DFT results

beta-V2O5 [P21/m], +3% uniaxial strain along [010]
functional: r2SCAN+D3(BJ)
volume: 11.2 Å3/atom
experiment: unstrained V2O5 (Pmmn): volume 12.91 Å³/atom (diffraction)

AlAsO4 [P21]
functional: MACE-MPA-0 (machine-learned potential)
volume: 17.0 Å3/atom
experiment: AlAsO4 (P3121): volume 13.63 Å³/atom (293 K, diffraction)